Band gap: theory against experiment

In4Se3 (Pnnm). In the lab it is 0.65 eV (approximate). Calculations give 0.17 eV with PBE, 1.42 eV with PBE0 and 0.00 eV with PBEsol.

1T-ZrS2 (P-3m1). In the lab it is 1.68 eV (1T octahedral layered) and 1.82 eV. Calculations give 1.94 eV with GW (G₀W₀@r²SCAN), 1.77 eV with GW (G₀W₀@PBEsol) and 1.37 eV with r²SCAN.

CdCl2-type CdBr2. In the lab it is 4.5 eV. Calculations give 4.85 eV with GW (G₀W₀@r²SCAN), 4.02 eV with HSE06 and 2.76 eV with PBE.

KIO3 (P1). Measurements give 4.02 eV (optical gap, single crystal, 298 K, optical absorption edge). Calculations give 3.39 eV with r²SCAN, 2.77 eV with PBE and 5.34 eV with G0W0 with spin-orbit coupling.

NbSe2 (P-6m2). Measurements give 0 eV (a metal, no gap). Calculations give 0.00 eV with r²SCAN+D4.

HgI2 (Cmc21). Measurements give 2.39 eV (β). Calculations give 3.23 eV with GW (G₀W₀@PBE), 1.79 eV with LDA and 2.71 eV with HSE06.

Cu3VS4 (P-43m). Measurements give 1.3 eV (infrared absorption edge) and 1.55 eV (powder, optical spectroscopy). Calculations give 0.00 eV with PBEsol, 2.05 eV with HSE06 and 0.00 eV with r²SCAN.

AgBiP2S6 (P-1). Experiment gives 1.7 eV (powder, 295 K, diffuse reflectance). Calculations give 1.06 eV with PBEsol, 2.07 eV with GW (G₀W₀@r²SCAN) and 0.99 eV with LDA.